EAM (force field) gives MgZrAu (P4/nmm, tetragonal) a volume of 21.2 Å³ per atom.
DFT (PBEsol) predicts that Pt5NiAl6 (Cmmm) has a volume of 13.9 Å³ per atom.
WC predicts that bismuth nickelate (R-3c, rhombohedral) has a volume of 10.9 Å³ per atom.
rev-vdW-DF2 gives Nb2Sn3Se10 (C2/m, monoclinic) a volume of 25.4 Å³ per atom.
hybrid DFT (HSE06) gives Zn2CdTe3 (Cmc2_1, orthorhombic) a volume of 31.0 Å³ per atom.
PET-MAD-S 1.6 (machine-learned potential) predicts that TiTaCu5Pt (Pmm2, orthorhombic) has a volume of 13.6 Å³ per atom.
MACE-MPA-0 (machine-learned potential) gives Ti3Rh6SnGe2 (Immm, orthorhombic) a volume of 14.8 Å³ per atom.
hybrid DFT (HSE06) predicts that ordered Hg0.5Zn0.5Se (P-4m2, tetragonal) (Pm ordering, 67% unlike pairs) has a volume of 26.2 Å³ per atom.
PET-MAD-S 1.6+D3(BJ) (machine-learned potential) predicts that C6H3F3 (C2/c, monoclinic) has a volume of 10.8 Å³ per atom. Experimentally, C6H3F3 (C2/c) has a volume of 11.65 Å³/atom (233 K, diffraction).
DFT (PBEsol) predicts that Tl2MnSiTe4 (I-42m, tetragonal) has a volume of 29.3 Å³ per atom.
DFT (PBEsol) predicts that cesium lead triiodide (Cmcm, orthorhombic) (+1.6% equibiaxial strain in (001)) has a volume of 45.3 Å³ per atom. In experiments on unstrained CsPbI3 (Pnma), the volume is 44.51 Å³/atom (295 K, diffraction).
SevenNet-0 (machine-learned potential) gives NiZn2Cu4 (R3m) a volume of 12.3 Å³ per atom.
MS1 predicts that BaCuZn2 (Cmcm) has a volume of 22.6 Å³ per atom.
DFT (r2SCAN) gives B6P3NSb2 (P3m1, trigonal) a volume of 12.9 Å³ per atom.
SevenNet-l3i5+D3(BJ) (machine-learned potential) gives ordered ZnIn1.5Al0.5O4 (R-3m, rhombohedral) a volume of 12.2 Å³ per atom.
PET-OMAD-S (machine-learned potential) predicts that Ta4AlGe (I422, tetragonal) has a volume of 16.6 Å³ per atom.
r²SCAN+rVV10 gives Na2AlH5 (P4/mmm, tetragonal) (+3.6% equibiaxial strain in (110)) a volume of 12.2 Å³ per atom.
DFT (PBEsol) gives NbWRuNi5 (Pmm2, orthorhombic) (-2% equibiaxial strain in (001)) a volume of 12.0 Å³ per atom.
PET-OMat-S (machine-learned potential) gives Ca2PH (P4/nmm, tetragonal) a volume of 19.1 Å³ per atom.
DFT-LDA gives Mg3RuAu2 (P4/mmm) a volume of 15.9 Å³ per atom.
PET-OMat-S (machine-learned potential) gives Pt7Mn4 (P-1) (remark: not the ground state) a volume of 15.1 Å³ per atom.
PET-MAD-S 1.6 (machine-learned potential) gives SrIr2P2 (I4/mmm) (+1.5% uniaxial strain along [110]) a volume of 19.2 Å³ per atom.
DFT (PBEsol) gives C4H14F2CoN2O6 (P2_1/c, monoclinic) a volume of 8.2 Å³ per atom.
MS-PBEl gives CsCl-type VRu (P = 4 GPa) a volume of 13.2 Å³ per atom. Measurements on VRu (Pm-3m) at ambient pressure find a volume of 13.50 Å³/atom (diffraction).